DFT results

orthorhombic ZrSe5 (#63), under uniaxial strain of -2.4% in the [001] direction by r2SCAN+D3(BJ) -> volume 25.8 Å³/atom
hexagonal TiZrB4 (#191) by PBEsol -> volume 9.2 Å³/atom
Ca2PtZn (Amm2) by HSE06 -> volume 25.1 Å³/atom
tetragonal Cu2ScAlSe4 (#121) by BLYP -> volume 24.8 Å³/atom
tetragonal HfNi3Zn4 (#139) by LDA -> volume 12.8 Å³/atom
orthorhombic LuPb (#63) by PBEsol -> volume 26.7 Å³/atom
BaGeN (R-3m) by r2SCAN -> volume 25.1 Å³/atom
C16 Zr2Ni by HSE06 -> volume 18.3 Å³/atom; vs experiment: volume 18.32 Å³/atom (diffraction)
4H-Au (P63/mmc) by r2SCAN+rVV10 -> volume 17.3 Å³/atom; vs experiment: Au (Fm-3m): volume 16.88 Å³/atom (293 K, diffraction)
orthorhombic SrSn4Se2S3 (#44) by HISS+SOC -> volume 26.4 Å³/atom
tetragonal Al3CoNi2 (#123) by PBEsol -> volume 11.6 Å³/atom
rhombohedral GaAl4As3Bi2 (#160) by r2SCAN -> volume 26.3 Å³/atom